First-principles data

NaAu3Se2 in P-3m1, #164
functional: DFT-PBE
direction-averaged hole mass mh (harmonic mean): 0.396 m₀
C11: 20.84 GPa
C12: 20.80 GPa
C13: 10.83 GPa
C33: 17.32 GPa

WReS2Se2 in R3m, #160
functional: optB88-vdW
cell volume per atom: 19.6 Å³/atom

Zn2Cd2Se3Te in P3m1
functional: SevenNet-0 (machine-learned potential)
formation enthalpy: -0.61 eV/atom

HfRu2NbO8 in P2/m, #10
functional: LAK
calculated VBM–CBM gap: 0.00 eV

GeSc2Sb2Te7 in P3m1, #156
functional: DFT (LDA)
calculated smallest valence-to-conduction band gap at the same k-point: 0.416 eV

Cd2MgS2Se in Imm2, #44
functional: PET-MAD-S 1.6 (machine-learned potential)
cell volume per atom: 25.5 Å³/atom

Zn2PCl in P3m1, #156
functional: PET-OMAD-S+D3(BJ) (machine-learned potential)
formation enthalpy: -0.37 eV/atom

berlinite (AlPO4) in P3121, #152, -1.5% strain applied along the [11-20] axis
functional: DFT (LDA)
cell volume per atom: 12.1 Å³/atom
lab value: unstrained AlPO4 (P3121): volume 12.86 Å³/atom (diffraction)

Fe2CoNi in P4mm, #99, uniaxial [100] strain of +1.5%, laterally clamped
functional: EAM (force field)
strain energy: 1.879 meV per atom
uniaxial stress (tension positive): 3.424 GPa

PbZnSe2 in R-3m, #166
functional: DFT (LDA)
formation enthalpy: -0.43 eV/atom

TlBiOSe in C2/m, #12
functional: DFT-PBE
formation enthalpy: -0.63 eV/atom

TlO4Cl in F-43m, #216, (001) plane strained biaxially by -1.5%
functional: DFT (LDA)
strain energy: 1.474 meV per atom
mean in-plane stress (negative in compression): -1.021 GPa

ordered BaTiSe1.5Te1.5 in P-6m2, #187, under 2 GPa
functional: DFT-PBE
unit cell dimension a: 7.274 angstrom
c lattice constant: 6.156 angstrom
density: 5.829 g/cc
nearest-neighbor distance averaged over all atoms: 2.835 angstrom
average Ti-site bond length (8 nearest neighbors): 2.764 angstrom

ordered Hf0.6Zr0.4N in R-3m, #166, uniaxial [1-100] strain of +2%, laterally clamped
functional: DFT-PBEsol
density of electronic states g(E) within roughly 0.2 eV on either side of the Fermi level: 0.327 states/eV per atom
strain energy: 6.517 meV per atom
uniaxial stress (tension positive): 9.129 GPa

V2PBr in Amm2, #38, under 5 GPa
functional: DFT-PBE
cell volume per atom: 15.6 Å³/atom

ordered NiGe0.125Si0.875 in Cm, #8
functional: DFT-PBEsol
formation enthalpy: -0.56 eV/atom

In4Al3P3As4 in R3m, #160, (0001) plane strained biaxially by +1%
functional: DFT-PBEsol
lattice strain Δd/d0 of the (0001) planes: -0.571 %

BiSeBr in Pnma
functional: rVV10
remark: without LO-TO splitting
highest phonon wavenumber at q = 0 (without LO–TO splitting): 175 cm^-1
lab value: BiSeBr (Pnma): highest zone-centre phonon 180 cm⁻¹ (film, Raman)

Y2MnFeO6 in P-6m2, #187, under 16 GPa
functional: DFT-PBE
remark: not the ground state
calculated VBM–CBM gap: 0.00 eV

ordered Sn0.125Si0.875 in Pm, #6, biaxially strained by +1.5% in the (100) plane, cell otherwise fixed
functional: HSE03
calculated smallest valence-to-conduction band gap at the same k-point: 0.503 eV

ScB5N6 in P-62m, #189
functional: PBE0
calculated VBM–CBM gap: 4.48 eV

ordered Ge0.5Si0.5O2 in P21212, #18, (100) plane strained biaxially by +1.2%
functional: DFT-PBEsol
unit cell dimension a: 4.160 angstrom
unit-cell edge length b: 4.701 angstrom
c lattice constant: 5.267 angstrom
density: 5.311 g/cc
nearest-neighbor distance averaged over all atoms: 1.816 angstrom
smallest first-neighbour distance of oxygen: 1.789 angstrom

KScZr2O6 in Amm2, #38
functional: DFT-PBEsol
calculated smallest valence-to-conduction band gap at the same k-point: 3.800 eV

Al3SbAs2 in P3m1, #156, (0001) plane strained biaxially by -3%
functional: DFT-PBE
lattice strain Δd/d0 of the (0001) planes: 1.543 %

LaNbO4 in P-4m2, #115
functional: r2SCAN+D3(BJ)-ATM
remark: doubtful
electron effective mass m*: 0.73 m₀

Zr2CrB2 in P4/mbm, #127
functional: DFT-PBEsol
remark: not the ground state
density of electronic states g(E) within roughly 0.2 eV on either side of the Fermi level: 0.727 states/eV per atom
electron spin polarization in an energy window around EF: -43.60 %
maximum site-projected spin moment: 0.894 μ_B

TaWS3Se in P3m1, #156
functional: rev-vdW-DF2
formation enthalpy: -0.97 eV/atom

CdCuW2O8 in P2, #3
functional: PET-OMAD-S (machine-learned potential)
cell volume per atom: 11.7 Å³/atom

cubic perovskite KMgF3
functional: DFT-PBE
arithmetic mean of the Voigt and Reuss shear moduli: 43.16 GPa
E_Hill: 106.5 GPa
C11: 122.8 GPa
C12: 38.71 GPa
C44: 43.92 GPa
Poisson's ratio from the Hill-averaged bulk and shear moduli: 0.234
lab value: shear modulus 48.9 GPa (298 K, ultrasonic pulse superposition), C11 138 GPa, C12 44.1 GPa (298 K, ultrasonic pulse superposition), C44 49.83 GPa, Poisson's ratio 0.234 (perovskite, single crystal, 298 K, Hill average of single-crystal constants, ultrasonic pulse)

ordered Hf0.5Zr0.5S2 in I41/a, #88
functional: DFT-PBE
electron effective mass m*: 0.34 m₀

rutile WO2 in P42/mnm, #136, (001) plane strained biaxially by -1.2%
functional: DFT-PBEsol
cell volume per atom: 10.8 Å³/atom
lab value: unstrained WO2 (P21/c): volume 11.09 Å³/atom (diffraction)

In2B3N4P in R3m
functional: r2SCAN+rVV10
cell volume per atom: 10.3 Å³/atom